At the hybrid DFT (HSE06) level, SrCaAu2Zn (space group Imm2) (uniaxial strain ε = -1% along [001]) (remark: without LO-TO splitting) shows an ω_max(Γ) of 159 cm^-1. According to hybrid DFT (HSE06), MgCd3Te4 (space group P-4m2) (lattice parameters set to MgZn3Te4 values) (remark: without LO-TO splitting) has an ω_max(Γ) of 315 cm^-1. At the HISS level, RbCu2VS4 (space group Ama2) (remark: without LO-TO splitting) shows an ω_max(Γ) of 510 cm^-1. According to DFT (r2SCAN), Hf3BN2 (space group Immm) (biaxially strained by -1.5% in the (001) plane) (remark: without LO-TO splitting) has an ω_max(Γ) of 689 cm^-1. According to r²SCAN+D3(BJ), Pt5Se6Te4 (space group P3m1) (remark: without LO-TO splitting) has an ω_max(Γ) of 208 cm^-1. At the DFT (r2SCAN) level, AuBe5-type ZrNi5 (space group F-43m) (remark: without LO-TO splitting) shows an ω_max(Γ) of 399 cm^-1. As measured, unstrained MoTe2 (P63/mmc) has a highest zone-centre phonon of 290 cm⁻¹ (micro-Raman). According to rVV10, hexagonal molybdenum(IV) telluride (uniaxial strain ε = -1.5% along [1-100]) (remark: without LO-TO splitting) has an ω_max(Γ) of 274 cm^-1. According to DFT (PBEsol), RbLaSe2 (space group P-3m1) (remark: without LO-TO splitting) has an ω_max(Γ) of 167 cm^-1. At the DFT (PBEsol) level, Na2AcLuS4 (space group P2/m) (lattice parameters set to Na2AcLuSe4 values) (remark: without LO-TO splitting) shows an ω_max(Γ) of 251 cm^-1. According to BEEF-vdW, Hg3Zn2Te5 (space group I-4m2) (uniaxial strain ε = -1.2% along [001]) (remark: doubtful: the differences between the cells may be largely numerical noise or rounding; without LO-TO splitting) has an ω_max(Γ) of 171 cm^-1. According to DFT-LDA, Mg2NH (space group R-3m) (remark: without LO-TO splitting) has an ω_max(Γ) of 837 cm^-1. According to DFT (r2SCAN), Zr2Ta2CoIrSi4 (space group C222) (remark: without LO-TO splitting) has an ω_max(Γ) of 522 cm^-1. At the hybrid DFT (HSE06) level, TiIrRhCu (space group F-43m) (remark: without LO-TO splitting) shows an ω_max(Γ) of 223 cm^-1. Experimentally, HfO2 (P21/c) has a highest zone-centre phonon of 773 cm⁻¹ (Raman scattering). At the DFT (r2SCAN) level, c-hafnium dioxide (remark: doubtful; without LO-TO splitting) shows an ω_max(Γ) of 593 cm^-1. Measurements on unstrained BiFeO3 (R3c) find a highest zone-centre phonon of 598.84 cm⁻¹ (E mode, highest Raman-active mode). According to DFT (r2SCAN), rhombohedral bismuth iron oxide (space group R3c) (+2% (10-10) biaxial strain, out-of-plane dimension fixed) (remark: without LO-TO splitting) has an ω_max(Γ) of 614 cm^-1. At the DFT (r2SCAN) level, LaYRu2Co2B4 (space group C222) (+1.5% uniaxial strain along [100], other dimensions held) (remark: without LO-TO splitting) shows an ω_max(Γ) of 722 cm^-1. At the DFT (r2SCAN) level, SrLa2SnO6 (space group R3) (remark: without LO-TO splitting) shows an ω_max(Γ) of 599 cm^-1. According to DFT (r2SCAN), Ca2La4Sn2AsN (space group I4/mmm) (remark: without LO-TO splitting) has an ω_max(Γ) of 362 cm^-1. At the DFT (r2SCAN) level, Cs3RbAg2Bi2 (space group Pm) (remark: without LO-TO splitting) shows an ω_max(Γ) of 163 cm^-1. At the LDA+SOC level, LiYSTe (space group P3m1) (remark: without LO-TO splitting) shows an ω_max(Γ) of 400 cm^-1. At the DFT (PBEsol) level, RuSn (space group Pm-3m) (remark: without LO-TO splitting) shows an ω_max(Γ) of 166 cm^-1. At the DFT (r2SCAN) level, ZrAl3-type Pd3In (space group I4/mmm) (+2% uniaxial deformation along [001], cell otherwise fixed) (remark: without LO-TO splitting) shows an ω_max(Γ) of 188 cm^-1. According to DFT (r2SCAN), Al3P2As (space group I-4m2) (remark: without LO-TO splitting) has an ω_max(Γ) of 449 cm^-1. According to DFT (PBEsol), Sn2GeSiO8 (space group Cmmm) (remark: without LO-TO splitting) has an ω_max(Γ) of 801 cm^-1.